Simulation summary

1. NaO10Te4Y (P42/nbc, #133), using the r²SCAN-relaxed structure: G0W0 from PBE calculated band gap Eg 5.08 eV
2. zircon-type HoO4V: HSE06 (remark: 4f levels left out) calculated band gap Eg 4.58 eV; vs lab value: band gap 3.79 eV (optical absorption)
3. Al2Mg3O12Si3 (Ia-3d, #230): HSE06+D3 calculated band gap Eg 7.29 eV; vs lab value: band gap 8.7 eV (pyrope, 300 K, normal-incidence specular reflectance)
4. h-InO3Tb, using the r²SCAN-relaxed structure: an optimally tuned hybrid (remark: 4f levels left out) calculated band gap Eg 4.24 eV
5. beta-GaLiO2, using the r²SCAN-relaxed structure: mTASK calculated band gap Eg 5.43 eV; vs lab value: band gap 5.2 eV
6. chalcopyrite CuInTe2: PBE0 calculated band gap Eg 1.63 eV; vs lab value: band gap 1.0 eV
7. rock-salt SeSr (Fm-3m, #225): HSE06+D3 calculated band gap Eg 2.97 eV; vs lab value: band gap 3.81 eV (NaCl structure, 2 K, indirect, X-Gamma)
8. Rb3Ti3O(PO4)3(P2O7) (Pca21), on the r2SCAN structure: PBE0 calculated band gap Eg 5.12 eV; vs lab value: band gap 3.54 eV (orthorhombic, UV-Vis diffuse reflectance)
9. Ruddlesden–Popper O7Sr3Ti2, using the r²SCAN-relaxed structure: DD-r2SCANH with spin-orbit coupling calculated band gap Eg 4.08 eV; vs lab value: band gap 3.2 eV (layered perovskite)
10. Ba4Ga5LiSe12 (P-421c, #114): HSE06+D3 calculated band gap Eg 3.04 eV
11. spinel S4Sc2Zn, using the r²SCAN-relaxed structure: G0W0 from HSE06 calculated band gap Eg 2.28 eV; vs lab value: band gap 2.1 eV (spinel)
12. α-Li3N, using the r²SCAN-relaxed structure: r2SCAN0 calculated band gap Eg 2.94 eV; vs lab value: band gap 2.2 eV (300 K)
13. AsNb2Rb3Se11 (Cc, #9): r2SCAN+D3 calculated band gap Eg 1.45 eV
14. alpha-Bi2O3 (P21/c, #14): PBE0 calculated band gap Eg 4.26 eV; vs lab value: band gap 2.85 eV (α, monoclinic)
15. langasite-type Ga3O14Si2Sr3Ta: PBE calculated band gap Eg 3.88 eV
16. trirutile CoO6Sb2: revPBE+D3 (remark: D3 may have made this false) calculated band gap Eg 0.00 eV; vs lab value: optical gap 1.82 eV (powder, UV-visible spectroscopy)